Crystal	Symmetry	Case	Theory	Remark	Mean atomic volume [Å³ per atom]	experiment
RhAuAg4	Pmmm	-	DFT-HSE06	-	17.1	-
Ti2Pd2GeSi	R3m	-	DFT-PBEsol	-	16.7	-
tantalum digermanide (TaGe2)	I4/mmm	-	BEEF-vdW	-	16.5	TaGe2 (P6222): volume = 15.79 Å³/atom (diffraction)
KNaMg2Ge4O10F2	C2/m	-	SevenNet-l3i5 (machine-learned potential)	-	14.1	-
Sr3Sc2O5Se	P4/mmm	-	DFT-r2SCAN	-	16.6	-
CuAl2-type Ta2Ni	-	+1.5% biaxial strain in the (001) plane	DFT-HSE06	-	15.8	unstrained Ta2Ni (I4/mcm): volume = 15.69 Å³/atom (diffraction)
MgAgAsO4	Cmcm	-	PET-OMat-S (machine-learned potential)	-	12.6	-
Mg2Ge2PSb3	C2	-	PBEsol+D3(BJ)	-	28.1	-
HZO (HfZrO4)	Pmn21	-1.5% uniaxial strain along [100]	DFT-PBEsol	-	9.8	-
ZrCuGe2	P4/nmm	-	DFT (LDA)	-	15.8	-
yttrium oxysulfide (Y2O2S)	C2/c	-	DFT-PBEsol	-	16.6	-
Ba2NiCu	Amm2	-	MACE-MPA-0 (machine-learned potential)	doubtful: it relaxed to a cell whose proportions differ from the given one's by over 8%	33.7	-
SnGe3S4	Pm	-	rVV10	-	23.1	-
Cs2PbClBr5	I4mm	-	DFT-PBEsol	-	35.1	-
MnFe7N2	I4/mmm	-	DFT-PBEsol	not the ground state; doubtful: two programs disagree under PBEsol	10.1	-
Mg2OS	Pmmn	-	DFT-PBEsol	-	13.8	-
Zn2SSe	P3m1	-	DFT-r2SCAN	-	21.1	-
Co4HfTiSi4	Cmmm	-	r2SCAN+rVV10	-	12.7	-
Pd8SiGe3	I4mm	-	r2SCAN+SOC	-	15.3	-
CdZn3S2Se2	Amm2	-	DFT-PBEsol	-	22.1	-
KRbLiVTe4	I-4	-	DFT-HSE06	-	38.1	-
A15 Mo3Sn	Pm-3n	-3% biaxial strain in the (001) plane	HISS	-	15.4	-
silicon (Si)	Cmcm	-	CHGNet 0.3.0 (machine-learned potential)	-	15.2	Si (Fd-3m): volume = 20.02 Å³/atom (diffraction)
Cs5K3S2Se2	Cm	+2.4% uniaxial strain along [100]	DFT-PBEsol	-	41.9	-
Ti3MoRu4	P4/mmm	-	PET-OMat-S (machine-learned potential)	-	14.7	-
In5PAs4	I-4m2	-	DFT (LDA)	-	27.1	-
In3GaP2Sb2	C2	-	PET-OMat-S (machine-learned potential)	-	29.4	-
V3In	P4/mmm	-	DFT-r2SCAN	-	15.2	-
SrMn2H6	P6/mmm	-	DFT-PBEsol	-	9.5	-
LiSbAs2	I-42d	-	DFT-HSE06	-	26.3	-
SiGe4C	P3m1	-	HSEsol	-	18.3	-
NaCl-type magnesium selenide	-	-2% biaxial strain in the (001) plane	DFT-PBEsol	-	19.6	-